First-principles data

| crystal | space group | system | method | remark | result | expt. |
|---|---|---|---|---|---|---|
| Hf₅Pd₃ | P4/mmm | - | SevenNet-0 (machine-learned potential) | without LO-TO splitting | highest Γ-point phonon frequency 141 1/cm | - |
| YRhPO | P4/nmm | - | DFT (LDA) | - | DOS within ~0.2 eV of E_F 0.506 states/eV per atom | - |
| CaScSeS | R3m | - | PET-MAD-S 1.6 (machine-learned potential) | - | lowest zone-centre optic mode frequency (negative when imaginary) 172.1 1/cm | - |
| SnBr4 | P-43m | - | r2SCAN+D3(BJ) | - | volume 36.4 Å³/atom | SnBr4 (P21/c): volume = 38.96 Å³/atom (diffraction) |
| Co₃Al | Fm3̄m | - | DFT-r2SCAN | - | magnetization M 1.22 μB/atom | - |
| Mo₂WAl | P4/mmm | - | DFT-r2SCAN | without LO-TO splitting | highest Γ-point phonon frequency 341 1/cm | - |
| ScMnRhPt | F-43m | - | PBEsol+DMFT | - | largest persistent d-electron local moment in the paramagnet 3.988 μ_B; maximum short-time (τ = 0) d-shell moment 4.078 μ_B | - |
| Na₂LaO₆I | R3̄ | - | DFT-PBEsol | - | C13 63.13 GPa; C33 139.8 GPa; C44 56.23 GPa; ν_H 0.275; isotropic aggregate V_P 5.694 km/s; v_t (polycrystal) 3.171 km/s | - |
| Co₂Pd₅Pt | I4/mmm | - | DFT-PBEsol | - | ν_H 0.325; isotropic aggregate V_P 5.076 km/s; v_t (polycrystal) 2.586 km/s; Debye temperature (elastic) 359.9 K | - |
| Ca₂Y₂AgAuTe₆ | Amm2 | -1% biaxial strain in the (001) plane | DFT-r2SCAN | - | maximum first-shell Te–neighbour separation r_max 3.295 Å; out-of-plane strain ε_⊥ for the (001) orientation 0.797 % | - |
| In₂GaAlAs₄ | Pm | - | DFT-PBEsol | - | highest Γ-point phonon frequency of the simulation cell 343.8 1/cm; excess enthalpy over a mechanical mixture of Amm2 In₃AlAs₄ and Amm2 Ga₃AlAs₄ 16.66 meV atom⁻¹ | - |
| Cu₂CdGeS₂Se₂ | Fmm2 | - | HISS | - | computed electronic band gap 1.84 eV | - |
| VCrNi₁₀ | C2/m | - | PBEsol+DMFT | - | largest persistent d-electron local moment in the paramagnet 1.544 μ_B; maximum short-time (τ = 0) d-shell moment 2.538 μ_B; m*/m_band 1.922 | - |
| Sc3RhNi2 | P4/mmm | - | DFT-PBEsol | - | room-temperature resistivity 9.3 μΩ cm | - |
| K₃ZnF₆ | P1̄ | -3% biaxial strain in the (001) plane | DFT-r2SCAN | doubtful: a missing or small moment may come from starting with too little spin, or none | DOS within ~0.2 eV of E_F 0.996 states/eV per atom | - |
| Co₂Zn₂Ge | P3̄m1 | -1.6% uniaxial strain along [11-20] | DFT-r2SCAN | - | lattice constant a 3.945 Å; c 4.956 Å; D_calc 8.086 g/cm3; average nearest-neighbor distance 2.390 Å; minimum first-shell distance around Co 2.332 Å; maximum first-shell Co–neighbour separation r_max 2.604 Å | - |
| Hf₂PtH₂ | I4/mmm | - | DFT-PBEsol | - | basal-plane ρλ 7.706 10⁻¹⁶ Ω m²; (ρλ)_c 9.098 10⁻¹⁶ Ω m²; ν_H 0.387; isotropic aggregate V_P 3.881 km/s; v_t (polycrystal) 1.669 km/s; Debye temperature (elastic) 243.1 K | - |
| CuCNTe | R3m | - | PBEsol+D3(BJ) | - | computed minimum direct band gap 1.544 eV | - |
| Ru₂CuAl | Fm3̄m | - | GAM | - | enthalpy of formation -0.10 eV atom⁻¹ | - |
| BaAlInSe₂Te₂ | Ama2 | - | r2SCAN+D3(BJ)-ATM | - | effective mass of electrons 0.43 m_e | - |
| MgSbS2I | C2/m | - | PET-OMat-S (machine-learned potential) | - | enthalpy of formation -0.77 eV atom⁻¹ | - |
| Li2InAlSeS3 | P1 | +1.6% biaxial strain in the (001) plane | DFT-PBEsol | without LO-TO splitting | highest Γ-point phonon frequency 427 1/cm | - |
| wurtzite SiGe | P6₃mc | -2.4% biaxial strain in the (0001) plane | PBEsol on HSE06 bands+SOC | doubtful | orientation-averaged electron mobility at 300 K 432.8 cm²/Vs; μ_n (∥ strain plane, avg., 300 K) 331.1 cm²/Vs; hole mobility μ_h at 300 K (averaged over directions) 7134 cm²/Vs; μ_p (∥ strained plane, avg., 300 K) 9405 cm²/Vs; μ_h,⊥ (⊥ to strained plane, T = 300 K) 2593 cm²/Vs | - |
| LaTiPt₂Al | I4̄m2 | - | DFT-r2SCAN | - | (ρλ)_c 49.49 10⁻¹⁶ Ω m² | - |